- Ge₃C₂ (I4̄m2), V_C[0] (site 1 of 2), germanium-rich, 50 atoms/cell: GGA-PBEsol formation energy 2.42 eV
- cesium manganese tin telluride (Cs₂MnSnTe₄) (P1̄), Bi_Mn, on 1 of 4 sublattice sites: LDA (remark: doubtful: the moment doesn't fit the electron count, so bands are partly filled on this k-mesh) net spin moment of the cell 14.17 μB, largest spin moment on one atom 4.647 μB
- Sc3Hf2N4 (C2/m), F substituting for N (next to 3 Hf and 3 Sc), 1 in 12: GGA-PBEsol density of states within about 0.4 eV of the Fermi level 0.341 states/eV per atom
- BaAgBi intermetallic (P6̄m2), V_Ag[0], supercell of 24 atoms: HSE density of states within about 0.4 eV of the Fermi level 0.280 states/eV per atom
- KPb2C2O6F (P63/mmc): LDA calculated smallest direct gap 3.214 eV [expt.: band gap = 3.9 eV (UV-vis absorption edge)]
- Hf2SnSe6 (C2/m), sheet, 1 layer: HSE06+D3 mean distance to the nearest neighbour 2.644 Å, height between the outermost atoms 3.301 Å, lattice constant a 3.760 Å, lattice constant b 19.71 Å
- PtLi₆ intermetallic (C2/m): r²SCAN density of states within about 0.4 eV of the Fermi level 0.345 states/eV per atom
- RhTeCl (C2/m), free-standing 2D crystal, 1-layer: HSE06+D3(BJ) electron affinity 4.14 eV
- Hg3CdTe4 (Pc): GGA-PBEsol formation energy -0.20 eV/atom
- La2AgSi3 (P-6m2): LDA (remark: doubtful: it includes the strain energy of another functional's geometry) formation energy -0.62 eV/atom
- Ti₄Zn intermetallic (I4/mmm), Ti_Zn[0], titanium-rich, 25 atoms/cell: LDA (remark: doubtful: it includes the strain energy of another functional's geometry) formation energy 0.51 eV
- HfMn₂Ga₅ intermetallic (C2/m), Zr_Hf, on 1 of 4 sublattice sites: MACE-MPA-0 (machine-learned potential) substitution energy -0.52 eV
- niobium molybdenum sulfide (NbMo₃S₈) (Cm), free-standing 2D crystal, 2 ML: r²SCAN work function 6.07 eV
- niobium nickel phosphide (Nb₅Ni₄P₄) (P1̄), Co_Ni, on 1 of 8 sublattice sites: PET-OMat-S (machine-learned potential) substitution energy 0.21 eV
- SrMg₃Cu intermetallic (P2₁/m): HSE (remark: doubtful: it includes the strain energy of another functional's geometry) formation energy -0.05 eV/atom
- cesium lanthanum telluride (CsLaTe₂) (R3m), S_Te (site 1 of 2), on 1 of 14 sublattice sites: PBE0 calculated widest gap near the Fermi level 3.198 eV, calculated gap between filled and empty levels 3.198 eV